Simulation summary

tetragonal intermetallic Hf2ZrRh [P4/mmm, #123] by r2SCAN (remark: doubtful) → electron-phonon coupling constant λ 0.897
tetragonal Al4 Ba2 Ga3 In1 Sr2 [I4mm, #107], +3% shear strain between [110] and [001] by MACE-MPA-0 (machine-learned potential) → energy relative to the unstrained cell 1.593 meV/atom, shear stress 0.602 GPa
tetragonal Ag1 In2 P1 Se2 [I-4m2, #119], +1% biaxial strain in the (001) plane, other dimensions held by r2SCAN → lowest optical phonon at the zone centre (negative if imaginary) 32.19 cm⁻¹
triclinic S3 Se3 Ti1 Zr2 [P1, #1], on the lattice of HfZr2Se3S3 by HISS → calculated band gap 1.47 eV
monoclinic H2 S1 Si1 [Cm, #8] by optB88-vdW → calculated smallest direct gap 2.494 eV
monoclinic indium gallium aluminum phosphide InGa2AlP4 [Cm, #8] by LDA → volume 21.0 Å³ per atom
2H beta-CuCNS by vdW-DF2 → energy of formation -0.05 eV per atom
Ga2AlSb3 [I-4m2], +3.6% uniaxial strain along [100] by r2SCAN → lattice constant c 18.11 Å, density 4.965 g/cm³, mean distance to the nearest neighbour 2.666 Å, shortest distance from Sb to its first shell of neighbours 2.660 Å, longest distance from Sb to its first shell of neighbours 2.702 Å, mean transverse strain -0.846 %
L12 MnNi3 [Pm-3m, #221], +1% uniaxial strain along [001] by r2SCAN+rVV10 → net moment 1.38 μB per atom [experiment: unstrained Ni0.75Mn0.25 (Pm-3m): saturation moment per atom 1.02 μB (atomically ordered)]
hexagonal intermetallic MgTi5 [P-6m2, #187] by PET-MAD-S 1.6 (machine-learned potential) → energy of formation 0.06 eV per atom
SrCuO2 [Cmcm], -3% biaxial strain in the (010) plane by optPBE-vdW → energy relative to the unstrained cell 13.46 meV/atom, mean in-plane stress, positive in tension -4.846 GPa
triclinic nitrogen dioxide [P-1, #2] by SevenNet-l3i5+D3(BJ) (machine-learned potential) (remark: without LO-TO splitting) → top optical phonon 1803 cm⁻¹ [experiment: NO2 (Im-3): highest zone-centre phonon 1724 cm⁻¹ (Raman)]